DFT results

With DFT (LDA), we obtain for cubic potassium trifluorozincate (pressure: 10 GPa) a volume of 11.4 Å³/atom. As measured, KZnF3 (Pm-3m) at ambient pressure has a volume of 13.29 Å³/atom (diffraction).
With GFN1-xTB (tight binding), we obtain for InAl2PAs2 [No. 119] an elastic constant C44 of 12.87 GPa, a Poisson's ratio (Hill average) of 0.383, a Vickers hardness (empirical estimate) of 2.490 GPa, a longitudinal speed of sound in a polycrystal of 4.564 km/s, a transverse speed of sound in a polycrystal of 1.991 km/s and an elastic Debye temperature of 234.5 K.
With SOGGA, we obtain for RuNi2Al2Ge [I4/mmm] a theoretical band gap of 0.00 eV.
With DFT-r2SCAN, we obtain for Pd3InSnBi [No. 146] (at the lattice parameters of Au3InSnBi) a theoretical band gap of 0.00 eV.
With r2SCAN+rVV10, we obtain for MgVI4 [No. 166] (+3.6% strain applied along the [11-20] axis) a net moment of 0.50 μB/atom.
Calculations on In3BN3P [No. 156] (biaxially strained by -1% in the (11-20) plane) with DFT-r2SCAN (remark: without LO-TO splitting) yield a top optical phonon of 936 cm-1.
With PBEsol+SOC, we obtain for MoPt2 [No. 71] (uniaxial strain ∥ [100]: -1.5%, transverse dimensions constant) a density of states within about 0.2 eV of the Fermi level of 0.617 states/eV per atom and a mean Fermi velocity of 4.995 10⁵ m/s.
Calculations on Ti2Sn [No. 194] (biaxially strained by +1.5% in the (0001) plane) with DFT-HSE06 yield an energy relative to the unstrained cell of 7.914 meV/atom and a mean in-plane stress, positive in tension of 4.615 GPa.
With DFT-r2SCAN, we obtain for KAlSiO4 [No. 82] (biaxially strained by +1.2% in the (110) plane) a static permittivity of 5.6.
With DFT-r2SCAN, we obtain for Pb3Se4 [C2/m] a lowest optical phonon at the zone centre (negative if imaginary) of 34.38 cm⁻¹.
Calculations on CoRh2Pt [No. 119] with HSEsol yield a theoretical band gap of 0.00 eV.
With vdW-DF3-opt1, we obtain for ZrGeS3Se [No. 36] a mean electron mass of 0.52 m_e.
With DFT-r2SCAN, we obtain for O3-sodium cobalt oxide an energy of formation of -1.59 eV/atom.
Calculations on LiYS2 [No. 164] with sX-LDA yield a theoretical band gap of 2.35 eV.
Calculations on Cs4Rb2PAs [No. 187] with DFT-HSE06 (remark: doubtful: it includes the strain energy of another functional's geometry) yield an energy of formation of -0.23 eV/atom.
Calculations on LiNbO3-type magnesium metasilicate with DFT-PBEsol yield a bulk modulus of 233 GPa. When MgSiO3 (perovskite, Pnma) is measured, the bulk modulus is 245 GPa (single crystal, 295 K, aggregate value from single-crystal moduli, Brillouin scattering).